DFT results

HSE06 predicts that Cs2PbCl2At2 in I4/mmm has a volume per atom of 46.5 Å³/atom.
PET-OMat-S (machine-learned potential) gives ordered AlP0.5As0.25Sb0.25 in R3m (external pressure of 4 GPa) a volume per atom of 22.4 Å³/atom.
In experiments on InP (F-43m), the volume is 25.27 Å³/atom (diffraction). PBEsol gives zinc-blende InP a volume per atom of 25.4 Å³/atom.
AM05 gives Cs2NaZnF6 in Fm-3m (at 16 GPa) a volume per atom of 13.3 Å³/atom.
vdW-DF3-opt1 predicts that ordered Sn0.6Ge0.4S2 in P-3m1 has a volume per atom of 21.3 Å³/atom.
r²SCAN predicts that AgAuBi2O4 in C2/m has a volume per atom of 18.1 Å³/atom.
OFR2 gives VNbMo4 in P-3m1 a volume per atom of 15.4 Å³/atom.
r²SCAN+D3(BJ) gives InAl4GaN6 in Cm a volume per atom of 11.2 Å³/atom.